At the r2SCAN+D3(BJ) level, lithium hafnium iodide (Li2HfI6) (space group R-3, No. 148) (remark: doubtful) shows a unit-cell parameter c of 20.45 Å.
At the HSE level, Cd2Zn4S3Se3 (space group P3m1, No. 156) (+1% biaxial strain in the (10-10) plane) shows a unit-cell parameter c of 20.22 Å, a D_calc of 4.809 g/cm^3, an average nearest-neighbor distance of 2.445 Å, a min. Zn–1NN distance of 2.361 Å, a longest center-to-vertex distance in the Zn coordination polyhedron of 2.480 Å and a lattice strain Δd/d_0 of the (10-10) planes of -0.882 %.
According to r²SCAN, NbIr (space group P4/mmm) (-1.5% uniaxial strain along [100]) has a unit-cell parameter c of 3.890 Å, a D_calc of 15.05 g/cm^3, an average nearest-neighbor distance of 2.798 Å, a min. Ir–1NN distance of 2.798 Å, a longest center-to-vertex distance in the Ir coordination polyhedron of 2.870 Å and an average transverse strain of 0.388 %. In experiments on unstrained NbIr (L1_0, P4/mmm), the density is 15.2 g/cm³. In experiments on unstrained NbIr (P4/mmm), a = 2.848, c = 3.859 Å (diffraction).
At the r²SCAN level, CuPt-ordered In0.5Ga0.5P (+2% biaxial strain in the (10-10) plane) shows a unit-cell parameter c of 20.15 Å, a D_calc of 4.340 g/cm^3, an average nearest-neighbor distance of 2.428 Å, a min. In–1NN distance of 2.516 Å, a longest center-to-vertex distance in the In coordination polyhedron of 2.592 Å and a lattice strain Δd/d_0 of the (10-10) planes of -1.269 %.
According to r²SCAN, GeSi10C (space group P3m1, No. 156) (-0.75% biaxial strain in the (11-20) plane) has a unit-cell parameter c of 18.31 Å, a D_calc of 2.727 g/cm^3, an average nearest-neighbor distance of 2.236 Å, a min. C–1NN distance of 1.904 Å, a longest center-to-vertex distance in the C coordination polyhedron of 1.904 Å and a lattice strain Δd/d_0 of the (11-20) planes of 0.494 %.
According to r²SCAN, CMo2 (space group P-3m1, No. 164) (+1.5% biaxial strain in the (10-10) plane) has a unit-cell parameter c of 4.717 Å, a D_calc of 8.865 g/cm^3, an average nearest-neighbor distance of 2.108 Å, a min. Mo–1NN distance of 2.108 Å, a longest center-to-vertex distance in the Mo coordination polyhedron of 2.129 Å and a lattice strain Δd/d_0 of the (10-10) planes of -1.010 %. In the lab, unstrained CMo2 (CMo2 type, hexagonal, P-3m1) shows a density of 9.06 g/cm³ (x-ray). In the lab, unstrained CMo2 (CMo2 type, pseudohexagonal, P-3m1) shows a = 3.002, c = 4.729 Å.
According to r²SCAN, Rb2KTeH (space group P4/mmm, No. 123) (+3% uniaxial strain along [100]) has a unit-cell parameter c of 5.418 Å, a D_calc of 3.259 g/cm^3, an average nearest-neighbor distance of 2.989 Å, a min. H–1NN distance of 2.709 Å, a longest center-to-vertex distance in the H coordination polyhedron of 2.866 Å and an average transverse strain of -0.363 %.
According to r²SCAN, cesium gold fluoride (CsAu2F3) (space group Immm, No. 71) (remark: doubtful: two programs disagree under PBEsol) has a unit-cell parameter c of 15.00 Å.
According to r²SCAN, ordered CdS0.75Se0.25 (space group I4/mmm, No. 139) (+1% uniaxial strain along [100]) has a unit-cell parameter c of 10.98 Å, a D_calc of 6.161 g/cm^3, an average nearest-neighbor distance of 2.720 Å, a min. Cd–1NN distance of 2.675 Å, a longest center-to-vertex distance in the Cd coordination polyhedron of 2.818 Å and an average transverse strain of -0.273 %.
At the r²SCAN level, KRb3Pt2H4 (space group P-4m2) (-2.4% uniaxial strain along [100]) shows a unit-cell parameter c of 8.086 Å, a D_calc of 4.433 g/cm^3, an average nearest-neighbor distance of 2.118 Å, a min. H–1NN distance of 1.655 Å, a longest center-to-vertex distance in the H coordination polyhedron of 1.657 Å and an average transverse strain of 0.788 %.
At the r²SCAN level, LiIrBi2O6 (space group R3) (-3.6% biaxial strain in the (11-20) plane) shows a unit-cell parameter c of 13.44 Å, a D_calc of 9.815 g/cm^3, an average nearest-neighbor distance of 2.036 Å, a min. O–1NN distance of 1.956 Å, a longest center-to-vertex distance in the O coordination polyhedron of 2.054 Å and a lattice strain Δd/d_0 of the (11-20) planes of 2.822 %.
According to r²SCAN, In6As5N (space group P31m) (-0.5% biaxial strain in the (10-10) plane) has a unit-cell parameter c of 6.812 Å, a D_calc of 5.808 g/cm^3, an average nearest-neighbor distance of 2.437 Å, a min. As–1NN distance of 2.596 Å, a longest center-to-vertex distance in the As coordination polyhedron of 2.695 Å and a lattice strain Δd/d_0 of the (10-10) planes of 0.438 %.
At the r²SCAN level, famatinite Cu3SbS4 (space group I-42m) (+2.4% biaxial strain in the (100) plane) shows a unit-cell parameter c of 10.99 Å, a D_calc of 4.645 g/cm^3, an average nearest-neighbor distance of 2.319 Å, a min. Sb–1NN distance of 2.452 Å, a longest center-to-vertex distance in the Sb coordination polyhedron of 2.452 Å and a lattice strain Δd/d_0 of the (100) planes of -3.016 %. When unstrained Cu3SbS4 (I-42m) is measured, a = 5.382, c = 10.759 Å (powder X-ray diffraction). When unstrained Cu3SbS4 (famatinite, I-42m) is measured, the density is 4.66 g/cm³.
At the r²SCAN level, scheelite-type scandium vanadate (space group I41/a, No. 88) (+2% biaxial strain in the (110) plane) shows a unit-cell parameter c of 10.83 Å, a D_calc of 4.185 g/cm^3, an average nearest-neighbor distance of 1.801 Å, a min. V–1NN distance of 1.711 Å, a longest center-to-vertex distance in the V coordination polyhedron of 1.750 Å and a lattice strain Δd/d_0 of the (110) planes of -2.392 %. Experimentally, unstrained ScVO4 (I41/amd) has a density of 3600 kg/m³.
According to r²SCAN, Cd3Hg3Se5Te (space group P3m1, No. 156) (-1% biaxial strain in the (10-10) plane) has a unit-cell parameter c of 21.34 Å, a D_calc of 6.761 g/cm^3, an average nearest-neighbor distance of 2.670 Å, a min. Se–1NN distance of 2.642 Å, a longest center-to-vertex distance in the Se coordination polyhedron of 2.681 Å and a lattice strain Δd/d_0 of the (10-10) planes of 1.168 %.
At the r²SCAN level, cobalt tin fluoride (CoSnF6) (space group R-3, No. 148) shows a unit-cell parameter c of 13.82 Å, a D_calc of 4.540 g/cm^3 and an average nearest-neighbor distance of 1.983 Å. Experimentally, it has a = 5.211, c = 13.933 Å (diffraction).
At the HSE level, AgCuZnSiSe4 (space group I-4, No. 82) (+1% biaxial strain in the (100) plane) shows a unit-cell parameter c of 11.81 Å, a D_calc of 5.215 g/cm^3, an average nearest-neighbor distance of 2.388 Å, a min. Si–1NN distance of 2.302 Å, a longest center-to-vertex distance in the Si coordination polyhedron of 2.303 Å and a lattice strain Δd/d_0 of the (100) planes of -1.250 %.
According to HSE, InHCl (space group I4/mmm, No. 139) (at 2 GPa) (remark: doubtful: two programs disagree under PBEsol) has a unit-cell parameter c of 15.65 Å, a D_calc of 3.707 g/cm^3, an average nearest-neighbor distance of 2.048 Å, a min. Cl–1NN distance of 2.563 Å and a volumetric strain of -26.43 %.
At the r²SCAN level, LaAgTe (space group P4/nmm) (+0.75% uniaxial strain along [100]) shows a unit-cell parameter c of 8.946 Å, a D_calc of 6.959 g/cm^3, an average nearest-neighbor distance of 3.219 Å, a min. La–1NN distance of 3.249 Å, a longest center-to-vertex distance in the La coordination polyhedron of 3.341 Å and an average transverse strain of -0.286 %.
At the r²SCAN level, BaPbTi2O6 (space group P4mm) (remark: doubtful) shows a unit-cell parameter c of 8.207 Å and an average nearest-neighbor distance of 2.056 Å.
According to HSE, CoPtF6 (space group R-3) (+1.6% biaxial strain in the (10-10) plane) has a unit-cell parameter c of 13.85 Å, a D_calc of 5.758 g/cm^3, an average nearest-neighbor distance of 1.948 Å, a min. Co–1NN distance of 2.037 Å, a longest center-to-vertex distance in the Co coordination polyhedron of 2.050 Å and a lattice strain Δd/d_0 of the (10-10) planes of -1.262 %. Experiment gives unstrained CoPtF6 (LiSbF6 type, R-3) a = 5, c = 13.82 Å (powder) and a density of 6.09 g/cm³ (powder).
According to r²SCAN, CuAgSO4 (space group I-4, No. 82) (remark: doubtful: two programs disagree under PBEsol) has a unit-cell parameter c of 5.639 Å.
At the r²SCAN level, bismuth gallium oxide (BiGaO3) (space group Cm, No. 8) (at 12 GPa) shows a unit-cell parameter c of 4.428 Å, a D_calc of 9.296 g/cm^3, a min. O–1NN distance of 1.805 Å and a volumetric strain of -10.41 %.
At the r²SCAN level, InCu2Sn4 (space group R-3m) (+1% biaxial strain in the (11-20) plane) shows a unit-cell parameter c of 28.17 Å, a D_calc of 7.335 g/cm^3, an average nearest-neighbor distance of 2.754 Å, a min. In–1NN distance of 2.818 Å, a longest center-to-vertex distance in the In coordination polyhedron of 3.138 Å and a lattice strain Δd/d_0 of the (11-20) planes of -1.047 %.
At the r²SCAN level, Cu3VS3Se (space group R3m, No. 160) (-0.75% uniaxial strain along [11-20]) shows a unit-cell parameter c of 9.245 Å, a D_calc of 4.345 g/cm^3, an average nearest-neighbor distance of 2.248 Å, a min. Cu–1NN distance of 2.273 Å, a longest center-to-vertex distance in the Cu coordination polyhedron of 2.735 Å and an average transverse strain of 0.205 %.
At the GGA-PBEsol level, the Mn-Pt compound Mn3Pt2 (space group P4/mmm, No. 123) (-1% uniaxial strain along [100]) (remark: not the ground state; doubtful) shows a unit-cell parameter c of 17.34 Å, a D_calc of 13.60 g/cm^3, an average nearest-neighbor distance of 2.606 Å, a min. Pt–1NN distance of 2.652 Å, a longest center-to-vertex distance in the Pt coordination polyhedron of 2.806 Å and an average transverse strain of 0.297 %.
According to r²SCAN, Ca2Cu2AsSb (space group P-6m2, No. 187) (-2.4% biaxial strain in the (10-10) plane) has a unit-cell parameter c of 7.899 Å, a D_calc of 5.352 g/cm^3, an average nearest-neighbor distance of 2.671 Å, a min. Sb–1NN distance of 2.467 Å, a longest center-to-vertex distance in the Sb coordination polyhedron of 2.482 Å and a lattice strain Δd/d_0 of the (10-10) planes of 1.288 %.
According to r²SCAN, GaBP2 (space group P3m1) (+1.6% biaxial strain in the (10-10) plane) has a unit-cell parameter c of 6.015 Å, a D_calc of 3.658 g/cm^3, an average nearest-neighbor distance of 2.094 Å, a min. P–1NN distance of 2.002 Å, a longest center-to-vertex distance in the P coordination polyhedron of 2.378 Å and a lattice strain Δd/d_0 of the (10-10) planes of -0.622 %.
At the r²SCAN level, cobalt aluminum silicide (Co2AlSi2) (space group P-3m1, No. 164) (+0.75% biaxial strain in the (10-10) plane) shows a unit-cell parameter c of 4.618 Å, a D_calc of 5.489 g/cm^3, an average nearest-neighbor distance of 2.281 Å, a min. Si–1NN distance of 2.261 Å, a longest center-to-vertex distance in the Si coordination polyhedron of 2.773 Å and a lattice strain Δd/d_0 of the (10-10) planes of -0.441 %.
At the r²SCAN level, ordered Ga0.5Al0.5N (space group P4/mmm, No. 123) (+2% biaxial strain in the (100) plane) shows a unit-cell parameter c of 4.223 Å, a D_calc of 5.659 g/cm^3, an average nearest-neighbor distance of 2.082 Å, a min. N–1NN distance of 2.082 Å, a longest center-to-vertex distance in the N coordination polyhedron of 2.111 Å and a lattice strain Δd/d_0 of the (100) planes of -0.623 %.
At the r2SCAN+D3(BJ) level, lanthanum manganese silicide (LaMnSi) (space group P4/nmm, No. 129) (remark: doubtful) shows a unit-cell parameter c of 8.024 Å. Experimentally, it has c = 7.388 Å.
According to GGA-PBEsol, WC-type niobium mononitride (-1% biaxial strain in the (10-10) plane) has a unit-cell parameter c of 2.828 Å, a D_calc of 8.447 g/cm^3, an average nearest-neighbor distance of 2.201 Å, a min. Nb–1NN distance of 2.201 Å, a longest center-to-vertex distance in the Nb coordination polyhedron of 2.211 Å and a lattice strain Δd/d_0 of the (10-10) planes of 0.630 %. Experimentally, unstrained NbN (WC type, P-6m2) has a = 2.95, c = 2.772 Å (N-deficient, NbN0.80-NbN0.90). Experimentally, unstrained NbN (cubic, Fm-3m) has a density of 8.47 g/cm³ (298 K).